Computed values

crystal & space group & case & theory & result & measured \\
\hline
HfTiW2Mo2 & Imm2 & - & GGA-PBEsol & electronic DOS in a window of about ±0.2 eV centered on the Fermi energy 0.489 states/eV per atom & - \\
ordered Hf$_{0.5}$Ti$_{0.5}$O$_2$ & #119 & - & GGA-PBEsol & hole eff. mass (directional harmonic avg.) 2.435 m_0 & - \\
MgB$_2$Si$_2$ & #58 & - & MACE-MPA-0 (machine-learned potential) & VRH shear modulus G 49.52 GPa; aggregate Young's modulus Y (VRH) 129.9 GPa; Voigt-Reuss-Hill Poisson ratio ν$_{VRH}$ 0.312; polycrystalline longitudinal sound velocity 8.441 km/s; transverse sound velocity v$_t$ of the polycrystalline aggregate 4.414 km/s; θ$_D$^el 619.9 K & - \\
GeSi3 & Pmc21 & - & HSE & computed smallest direct gap 1.001 eV & - \\
CuBiS2 & Pnma & +3.6% biaxial strain in the (001) plane & RPBE & hole eff. mass (directional harmonic avg.) 2.221 m_0; strain-induced change in total energy 10.42 meV per atom; average in-plane stress (tensile positive) 1.824 GPa & - \\
AgCu$_3$Se$_2$ & #166 & - & GGA-PBEsol & computed band gap 0.00 eV & - \\
Mg5S4Se & R3m & - & LAK & hole eff. mass (directional harmonic avg.) 0.787 m_0 & - \\
nitinol & #187 & under 7.5 GPa pressure & MEAM (force field) & volume 13.3 Å³/atom & TiNi (P21/m) at ambient pressure: volume 13.70 Å³/atom (diffraction) \\